Crystal & Symmetry & Theory & Result & lab value \\
\hline
AlTb3C & Pm-3m & r2SCAN & nearest neighbours (Tb–C) 2.45 Å; nearest neighbours (Tb–Al) 3.47 Å & - \\
Nb2Cr3Mn & R-3m & r2SCAN & quadrupole coupling size (Cr) 6.47 MHz; highest NQR line (Cr) 3.64 MHz; field gradient Vzz (Mn) -3.24 ×10²¹ V/m²; field gradient's asymmetry (Mn) 0.14; quadrupole coupling size (Mn) 25.8 MHz; highest NQR line (Mn) 7.72 MHz & - \\
CoLiNaBr4 & I-4 & r2SCAN+U+rVV10 & other spins edge below the valence band top 0.27 eV; other spins edge above the conduction band bottom 1.31 eV & - \\
SnZrTe3 & Pnma & r2SCAN+rVV10 & mean Bader charge (Zr) 1.79 e; mean Bader charge (Sn) 0.68 e; mean Bader charge (Te) -0.82 e & - \\
Tl2MnIn2Cl6 & C2/m & r2SCAN+U+rVV10 & sizes of spin moments (with spin-orbit coupling, Mn) 4.50 μB & - \\
Al2LaGe2 & I4/mmm & r2SCAN & volume 21 Å³ per atom & Al2LaGe2 (P-3m1): volume 22.43 Å³/atom (diffraction) \\
UGaInCl6 & P-31c & r2SCAN+U & energy above hull 122 meV/atom; density 3.46 g/cm³ & - \\
Fe2TmO4 & C2/m & r2SCAN+U & elastic constant (C46) -5.5 GPa & - \\